| Compound | Space group | Case | Theory | Volume per atom [Å3/atom] | experiment |
|---|---|---|---|---|---|
| AlGa | Pm3̄m | - | SevenNet-0 (machine-learned potential) | 18 | - |
| Hg₄S₂TeSe | P4̄m2 | - | Stillinger-Weber (force field) | 28 | - |
| SnSiGe2 | P3m1 | - | PBEsol | 25 | - |
| fluorite-type CuAl₂ | - | - | PBE | 16 | CuAl2 (I4/mcm): volume = 14.96 Å³/atom (diffraction) |
| SnCuLi | P6₃/mmc | - | MACE-MPA-0 (machine-learned potential) | 17 | - |
| AlPS4 | I-4 | - | PBEsol | 22 | AlPS4 (P222): volume = 23.99 Å³/atom (diffraction) |
| Al₂Ga₂InN₅ | R3m | +3% uniaxial strain along [1-100] | MACE-MPA-0+D3(BJ) (machine-learned potential) | 12 | - |
| CeSi | Pnma | -2% uniaxial strain along [010] | PBE | 23 | unstrained CeSi (Pnma): volume = 24.42 Å³/atom (diffraction) |
| Cr₃Na₃GeO₈ | P2/m | -2% uniaxial strain along [010] | PET-OMat-S (machine-learned potential) | 11 | - |
| SnPd₂Au | Ama2 | - | SevenNet-l3i5 (machine-learned potential) | 17 | - |
| Pb₂RbI₅ | I4/mcm | at 4 GPa | PET-MAD-S 1.6 (machine-learned potential) | 34 | - |
| In7AlP6As2 | Pm | - | PBE | 27 | - |
| MgCdF₄ | Cmmm | - | PET-OMat-S (machine-learned potential) | 14 | - |
| 2H-SnS₂ | - | -1% uniaxial strain along [1-100] | PBEsol+D3 | 22 | - |
| PbAl2SiO6 | P-3m1 | - | PBE+D3(BJ) | 11 | - |
| AlGaInN₃ | Cm | +2.4% uniaxial strain along [100] | PET-MAD-S 1.6 (machine-learned potential) | 12 | - |
| TiCoF₆ | P4/mmm | P4/mmm order with 67% unlike pairs | MACE-MPA-0 (machine-learned potential) | 16 | - |
| Ga₂PdLi | Fm3̄m | at 5 GPa | rev-vdW-DF2 | 14 | Ga2PdLi (Fm-3m) at ambient pressure: volume = 13.87 Å³/atom (diffraction) |
| AlGa₃N₂As₂ | P4̄m2 | - | PBEsol | 16 | - |
| CuMgP | Pnma | +2% biaxial strain in the (100) plane | PBEsol | 15 | - |
| CdPbSeTe | R3m | +1.5% uniaxial strain along [11-20] | r2SCAN | 29 | - |
| NbTaN₂ | Imm2 | - | PBE | 11 | - |
| chalcopyrite InCuSe₂ | - | -2% uniaxial strain along [001] | PET-OMAD-S (machine-learned potential) | 24 | unstrained InCuSe2 (I-42d): volume = 24.26 Å³/atom (diffraction) |
| L12 Al₃Sc | - | - | r2SCAN | 17 | - |
| ZrHfS₄ | Pc | - | MACE-MPA-0 (machine-learned potential) | 20 | - |
| CrCuO₂ | C2/m | - | PBEsol | 10 | CrCuO2 (R-3m): volume = 10.91 Å³/atom (diffraction) |
| AlB₃N₄ | P6̄m2 | - | optB86b-vdW | 11 | - |
| MoNi2Al | Fm-3m | - | PET-OMat-S (machine-learned potential) | 13 | - |
| InYBa₂Se₅ | Cmc2₁ | - | r2SCAN | 30 | volume = 29.37 Å³/atom (153 K, diffraction) |
| beta-SiBr₄ | - | +0.75% uniaxial strain along [001] | LDA | 30 | unstrained SiBr4 (P21/c): volume = 33.91 Å³/atom (147 K, diffraction) |
| Zn₄S₃Te | Cm | at 4 GPa | PBEsol | 21 | - |
| Rb₂SeCl₃I₃ | R3m | at 2 GPa | PBEsol | 31 | - |